Crystal; Symmetry; Functional; Remark; Result; experiment
C9H14Br2N4; P21/m; r2SCAN+rVV10; -; single-crystal elastic constant C46 0.8 GPa; -
Na₆H₅F; C2/m, No. 12; r2SCAN + spin-orbit coupling; -; "SOC-induced valence-band spin splitting 0.00 meV; coefficient α of the SOC-induced valence-band spin splitting 0.00 eV Å; spin-splitting energy ΔE (CB) 0.00 meV; spin-splitting parameter α of the conduction band 0.00 eV Å"; -
La₂NBr₂F; Ibam, No. 72; r2SCAN; -; "V_zz at the La nucleus 13.5 ×10²¹ V/m²; La-site field-gradient asymmetry parameter 0.26; size of the La NMR quadrupolar coupling C_Q 67.3 MHz; highest ν_NQR(La) 14.3 MHz; V_zz at the N nucleus 0.63 ×10²¹ V/m²; N-site field-gradient asymmetry parameter 0.89"; -
ScLiK₂P₂; Ibam, No. 72; HSE06; -; "theoretical lowest direct bandgap 2.03 eV; theoretical energy gap including spin-orbit interaction 2.01 eV"; -
SnCu₂Te₃; Imm2, No. 44; r2SCAN+rVV10; -; ρλ figure of merit along the worst transport axis 392 ×10⁻¹⁶ Ω m²; -
CeH₂CP₂O₆; C2/m, No. 12; HSE06; -; "theoretical lowest direct bandgap 3.04 eV; theoretical energy gap including spin-orbit interaction 2.95 eV"; -
Cd₂KCsF₆; P4/mmm, No. 123; r2SCAN; -; "5p orbital population per Cs atom (occupied states) 6.0; occupied Cs 5p band center relative to the valence band maximum -5.54 eV; 3p orbital population per K atom (occupied states) 6.0; occupied K 3p band center relative to the valence band maximum -11.03 eV; 4d orbital population per Cd atom (occupied states) 9.9; occupied Cd 4d band center relative to the valence band maximum -5.24 eV"; -
TiV5W4; P4/mmm; r2SCAN; -; "average Bader volume per Ti atom 12.6 Å^3; average Bader volume per V atom 11.4 Å^3; average Bader volume per W atom 19.2 Å^3"; -
Cu₂Ag₂TeO₆; C2/m, No. 12; r2SCAN; -; "m_e* along b 5.1 m_0; electron effective mass in a direction tilted 10 degrees from the perpendicular to the ab plane 10 m_0; electron effective mass at 10° from the a axis 16 m_0"; -
Ru₂NiNb; P4/mmm, No. 123; r2SCAN; -; ρλ figure of merit along the worst transport axis 8.51 ×10⁻¹⁶ Ω m²; -
PtCu6Zn; P4/mmm; r2SCAN; -; "G-modulus 56.6 GPa; Young's modulus 153 GPa; transverse contraction ratio 0.35; ρ 10.9 g/cm^3; bulk modulus 169 GPa; universal elastic anisotropy (A_U) 1.7"; -
C9H18AgClN6S3; R3c; r2SCAN+rVV10; -; "distance to the convex hull 130 meV/atom; cohesive energy per atom 4.23 eV per atom; ρ 2.00 g/cm^3"; -
PdAc₃O₆; P-1, No. 2; r2SCAN; -; "4d orbital population per Pd atom (occupied states) 8.2; occupied Pd 4d band center relative to the valence band maximum -2.76 eV; 6d orbital population per Ac atom (occupied states) 1.1; occupied Ac 6d band center relative to the valence band maximum -2.36 eV; 5f orbital population per Ac atom (occupied states) 0.4; occupied Ac 5f band center relative to the valence band maximum -1.76 eV"; -
Al₅Zn₁₂Y₂; R-3m, No. 166; r2SCAN; -; D(E_F) 0.33 per eV per atom; -
Tl2CdSnBr6; R3; r2SCAN+rVV10; -; average electron effective mass 0.40 m_0; -
Bi₅In₄Ba₅; P4nc, No. 104; r2SCAN+rVV10; metallic, and in good metals electrons carry most of the heat; "B/G ratio 2.51; longitudinal sound velocity v_L 2.71 km/s; speed of sound (transverse waves) 1.38 km/s; Debye sound velocity v_D 1.55 km/s; Debye temperature T_D 139 K; κ_min 0.28 W/(m K)"; Debye temperature = 134 K (tetragonal, noncentrosymmetric, single crystal, calorimetric, specific heat)
LaNaSiO₄; Pnma, No. 62; r2SCAN; -; mean atomic volume 13.3 Å³ per atom; -
Nb₃CaBa₄O₁₂; Im-3m, No. 229; r2SCAN; -; "ε″ (interband, 0.5 eV) 0.23; ε″ (interband, 0.75 eV) 0.00; ε″ (interband, 1 eV) 0.06; ε″ (interband, 1.25 eV) 0.97; ε″ (interband, 1.5 eV) 0.97; ε″ (interband, 2 eV) 0.03"; -
Nb₄HfSb₄; I4/m, No. 87; r2SCAN; -; E_f -0.37 eV per atom; -
AlAg₂Sr₂; C2/m, No. 12; r2SCAN; -; ρλ figure of merit along the worst transport axis 40.5 ×10⁻¹⁶ Ω m²; -
Y4ZnS2; Cmcm; r2SCAN; -; "unscreened Drude ħω_p 2.48 eV; unscreened plasma energy (minimum over polarisation directions) 1.88 eV; lowest plasmon energy ħω_pl 13.89 eV; solar absorptance α_s (opaque) 52 %; daylight transmission at 10 nm thickness 41 %; spectral width of the hyperbolic regime 0.00 eV"; -
CuLi₂SiS₄; Pmn2₁, No. 31; r2SCAN; -; "electron effective mass m_n* (density of states) 8.9 m_0; 300 K effective density of conduction-band states N_C 6.6e+20 cm⁻³; CB1–CB2 separation within the CBM spin channel 0.00 eV; m_h 1.3 m_0; valence band DOS mass 2.2 m_0; effective DOS N_v (T = 300 K) 8.2e+19 cm⁻³"; -
PuMnBaO₆; P-31c, No. 163; r2SCAN; -; mean atomic volume 15.5 Å³ per atom; -
SrPt3Al9; R32; r2SCAN; -; number of interstitial electrons per formula unit 0.60; -
Cr₄N; I4₁md, No. 109; r2SCAN; -; "average Bader volume per Cr atom 12.8 Å^3; average Bader volume per N atom 9.4 Å^3"; -
NbWPd6; Pmm2; r2SCAN; -; "ε″ (interband, 3 eV) 30; ε″ (interband, 5 eV) 7.8"; -
AlInZn₂La₄; R-3m, No. 166; r2SCAN; -; "450 nm reflectance 61 %; 550 nm reflectance 61 %; 633 nm reflectance 58 %; 650 nm reflectance 58 %"; -
Pt₃Ni₂O₈; C2/m, No. 12; HSE06; -; "theoretical lowest direct bandgap 2.90 eV; theoretical energy gap including spin-orbit interaction 2.86 eV"; -
MnCuCs₂Se₄; Fddd, No. 70; r2SCAN+rVV10; -; E_f -0.88 eV per atom; -
Zr2Pt5Si3; Cmc21; r2SCAN; -; ρλ figure of merit along the worst transport axis 45.4 ×10⁻¹⁶ Ω m²; -
PuBa₃Tl₂O₉; P-3m1, No. 164; r2SCAN; -; E_f -2.26 eV per atom; -
Zn₂IrSc; I4/mmm, No. 139; r2SCAN; -; "absorption cross section per particle volume (C_abs/V) for a small sphere immersed in water, 400 to 700 nm 7.3 μm²/μm³; absorption cross section per particle volume (C_abs/V) for a small sphere immersed in water, 700 to 1350 nm 8.1 μm²/μm³"; -